First-principles data

mBJ gives PZT 50/50 (No. 99) (-2% biaxial strain in the (001) plane) a computed E_g of 3.09 eV.
When unstrained SiC (P3m1) is measured, the volume is 10.34 Å³/atom (diffraction). DFT (LDA) predicts that 21R-silicon carbide (+1% biaxial strain in the (11-20) plane) has a V/N of 10.4 A^3/atom.